Simulation summary

[GGA-PBEsol] ZrTi3O8 in C222: shear modulus (Hill average) = 49.00 GPa, Young's modulus (Hill average) = 135.3 GPa, highest zone-centre vibration of the computed cell = 821.1 cm⁻¹, energy of mixing from TiO2 and ZrO2 in the I41/amd structure = 19.07 meV/atom, Poisson's ratio (Hill average) = 0.381, longitudinal speed of sound in a polycrystal = 7.827 km/s
[GGA-PBEsol] Zn2SSe in P-4m2, +1.5% biaxial strain in the (001) plane: shear modulus (Hill average) = 31.19 GPa, Young's modulus (Hill average) = 81.26 GPa, elastic constant C11 = 118.4 GPa, elastic constant C12 = 32.86 GPa, elastic constant C13 = 56.59 GPa
[PET-OMat-S (machine-learned potential)] Ta2NbCN2 in P3m1: shear modulus (Hill average) = 192.0 GPa, Young's modulus (Hill average) = 477.9 GPa, elastic constant C11 = 553.4 GPa, elastic constant C12 = 162.4 GPa, elastic constant C13 = 170.2 GPa, elastic constant C33 = 714.4 GPa
[r2SCAN+rVV10] cubic cadmium fluoride, lattice parameters set to HgF2 values: shear modulus (Hill average) = 25.88 GPa, Young's modulus (Hill average) = 69.66 GPa, elastic constant C11 = 146.7 GPa, elastic constant C12 = 39.48 GPa, elastic constant C44 = 15.14 GPa [observed: unstrained CdF2 (Fm-3m): C12 = 66.74 GPa; unstrained CdF2 (cubic, Fm-3m): C11 = 184 GPa; unstrained CdF2 (fluorite, Fm-3m): shear modulus = 32.62 GPa (295 K, Hill average of single-crystal constants, ultrasonic pulse), C44 = 22 GPa (single crystal, 295 K)]
[GGA-PBEsol] thallium bismuth sulfide in R-3m: shear modulus (Hill average) = 24.72 GPa, Young's modulus (Hill average) = 63.22 GPa, elastic constant C11 = 87.27 GPa, elastic constant C12 = 26.36 GPa, elastic constant C13 = 35.03 GPa
[PET-OMAD-S (machine-learned potential)] Mg3ZnSe4 in Cm: shear modulus (Hill average) = 15.04 GPa, Young's modulus (Hill average) = 40.92 GPa, highest zone-centre vibration of the computed cell = 311.7 cm⁻¹, energy of mixing from ZnSe and MgSe in the P63mc structure = 12.69 meV/atom, Poisson's ratio (Hill average) = 0.361, longitudinal speed of sound in a polycrystal = 4.292 km/s
[GGA-PBEsol] rutile GeO2 in P42/mnm, +1.5% biaxial strain in the (001) plane: shear modulus (Hill average) = 124.8 GPa, Young's modulus (Hill average) = 309.6 GPa, elastic constant C11 = 249.4 GPa, elastic constant C12 = 130.0 GPa, elastic constant C13 = 150.2 GPa [observed: unstrained GeO2 (P42/mnm): C12 = 188.2 GPa (single crystal, ultrasonics); unstrained GeO2 (rutile structure, P42/mnm): C11 = 337.2 GPa (298 K), C13 = 187.4 GPa (298 K); unstrained GeO2 (tetragonal, P42/mnm): shear modulus = 150 GPa, Young's modulus = 378 GPa (isotropic average)]
[GGA-PBEsol] lithium fluoride: shear modulus (Hill average) = 52.39 GPa, Young's modulus (Hill average) = 126.8 GPa, elastic constant C11 = 127.2 GPa, elastic constant C12 = 45.67 GPa, elastic constant C44 = 61.99 GPa, Poisson's ratio (Hill average) = 0.210 [observed: shear modulus = 48.5 GPa, Young's modulus = 116 GPa (cubic, 293 K, polycrystal average from single-crystal data), C11 = 113.97 GPa (NaCl type, single crystal, 298 K), C12 = 47.67 GPa (NaCl type, single crystal, 298 K), C44 = 63.58 GPa (single crystal, 298 K), Poisson's ratio = 0.22 (rocksalt, single crystal)]
[GGA-PBEsol] calcium digermanide in P-3m1: shear modulus (Hill average) = 28.46 GPa, Young's modulus (Hill average) = 72.55 GPa, elastic constant C11 = 107.3 GPa, elastic constant C12 = 43.68 GPa, elastic constant C13 = 32.76 GPa, elastic constant C33 = 66.80 GPa
[LDA] zinc-blende beryllium selenide in F-43m, at 12 GPa: shear modulus (Hill average) = 63.63 GPa, Young's modulus (Hill average) = 163.7 GPa, elastic constant C11 = 185.0 GPa, elastic constant C12 = 99.10 GPa, elastic constant C44 = 82.80 GPa
[PET-OMAD-S (machine-learned potential)] fcc lead, at 1 GPa: shear modulus (Hill average) = 9.00 GPa, Young's modulus (Hill average) = 25.27 GPa, elastic constant C11 = 49.81 GPa, elastic constant C12 = 40.91 GPa, elastic constant C44 = 14.38 GPa, Poisson's ratio (Hill average) = 0.404 [observed: Pb (Fm-3m) at ambient pressure: Young's modulus = 15.89 GPa, C12 = 42.3 GPa (single crystal), C44 = 14.9 GPa (single crystal, 300 K); Pb (fcc, Fm-3m) at ambient pressure: shear modulus = 5.39 GPa, C11 = 49.66 GPa (single crystal, 296 K), Poisson's ratio = 0.44 (298 K)]
[rev-vdW-DF2] SiC in P-6m2, -1% biaxial strain in the (0001) plane: shear modulus (Hill average) = 59.51 GPa, Young's modulus (Hill average) = 149.7 GPa, elastic constant C11 = 552.7 GPa, elastic constant C12 = 203.3 GPa, elastic constant C13 = 6.97 GPa [observed: unstrained SiC (phase not stated): shear modulus = 186 GPa; unstrained SiC (α, P63mc): Young's modulus = 410 GPa (ceramic)]
[SevenNet-0 (machine-learned potential)] TaVN2 in Imm2: shear modulus (Hill average) = 106.8 GPa, Young's modulus (Hill average) = 289.0 GPa, Poisson's ratio (Hill average) = 0.354, longitudinal speed of sound in a polycrystal = 6.661 km/s, transverse speed of sound in a polycrystal = 3.170 km/s, elastic Debye temperature = 490.2 K
[GGA-PBEsol] rock-salt lead telluride: shear modulus (Hill average) = 27.29 GPa, Young's modulus (Hill average) = 68.08 GPa, elastic constant C11 = 126.2 GPa, elastic constant C12 = 4.31 GPa, elastic constant C44 = 14.86 GPa [observed: shear modulus = 22.6 GPa, Young's modulus = 56 GPa (cubic, polycrystal, 293 K), C11 = 108 GPa (NaCl structure, single crystal, 298 K, ultrasonic), C12 = 7.7 GPa (single crystal, 298 K, adiabatic), C44 = 13.22 GPa (single crystal, 300 K)]
[PET-OMat-S (machine-learned potential)] HfTiB2 in P4/mmm: shear modulus (Hill average) = 50.63 GPa, Young's modulus (Hill average) = 138.7 GPa, elastic constant C11 = 248.8 GPa, elastic constant C12 = 211.1 GPa, elastic constant C13 = 75.51 GPa, elastic constant C33 = 380.0 GPa
[GGA-PBEsol] delafossite silver indium oxide, -0.5% isotropic strain within the (0001) plane: shear modulus (Hill average) = 31.53 GPa, Young's modulus (Hill average) = 87.42 GPa, elastic constant C11 = 176.9 GPa, elastic constant C12 = 76.93 GPa, elastic constant C13 = 92.32 GPa